formula, symmetry, case, method, remark, volume per atom [Å^3/atom], measured
C3N6Y2, #12, -, SevenNet-l3i5 (machine-learned potential), -, 13.1, -
C8H8Fe2N8O4S2, P-1, at 0.5 GPa, DFT (LDA), -, 10.4, "C8H8Fe2N8O4S2 (P-1) at ambient pressure: volume 12.20 Å³/atom (183 K, diffraction)"
Zn2Cd2SSeTe2, Amm2, -1.6% biaxial strain in the (001) plane, DFT-PBEsol, -, 26.7, -
Fe4Ir, #87, +2.4% biaxial strain in the (100) plane, PET-OMat-S (machine-learned potential), -, 12.7, -
Ba2Ag2Zn4GaPb, C2, -0.8% uniaxial strain along [010], DFT (r2SCAN), -, 23.9, -
Mn2NiIn3, P4/mmm, -, SOGGA, -, 15.9, -
HgTe, #194, -, DFT-PBEsol, -, 33.8, HgTe (F-43m): volume 33.70 Å³/atom (diffraction)
Fe11Ir4Mn, #221, +1.6% biaxial strain in the (001) plane, PET-OMat-S (machine-learned potential), -, 12.9, -
Al3B2N3P2, #160, -, SevenNet-0 (machine-learned potential), -, 11.0, -
Mo2Se6W, #187, +1.5% biaxial strain in the (0001) plane, rev-vdW-DF2, -, 21.7, -
Mg3HgTi4N8, P1, -, DFT-PBEsol, -, 12.8, -
VZr2Pt2S10, P-3m1, -, r2SCAN+D3(BJ), -, 20.0, -
beta-Si2U, #191, +1% biaxial strain in the (10-10) plane, MS-B86bl, -, 17.6, unstrained Si2U (P6/mmm): volume 20.08 Å³/atom (diffraction)
ScV2, #191, +1% biaxial strain in the (0001) plane, DFT (r2SCAN), -, 16.6, -
C9H5F3MoO3, #1, at 8 GPa, rVV10, -, 9.2, "C9H5F3MoO3 (P1) at ambient pressure: volume 12.06 Å³/atom (123 K, diffraction)"
Ga2Mn2Si, #164, -3% biaxial strain in the (0001) plane, PET-OMat-S (machine-learned potential), -, 13.8, -
CoGe2NiTi2, #26, -, DFT (r2SCAN), -, 13.6, -
L12 Co3Ti, -, -, DFT (r2SCAN), doubtful, 11.5, volume 11.80 Å³/atom (diffraction)
C14H4S12, #4, -1.6% uniaxial strain along [100], HSE06+D3, -, 16.6, "unstrained C14H4S12 (P21): volume 16.21 Å³/atom (210 K, diffraction)"
AgBaNaS4Sn, #82, -, SCAN+rVV10, -, 25.2, -
Au5Cu, #12, -, PET-OMat-S (machine-learned potential), -, 17.0, -
C3Lu2Mo2, #12, -, DFT (r2SCAN), -, 14.1, -
C5FeO5, #15, at 2 GPa, r2SCAN+rVV10, -, 13.2, C5FeO5 (C2/c) at ambient pressure: volume 16.01 Å³/atom (diffraction)
CoMoRu2, #25, -, SevenNet-l3i5 (machine-learned potential), -, 13.6, -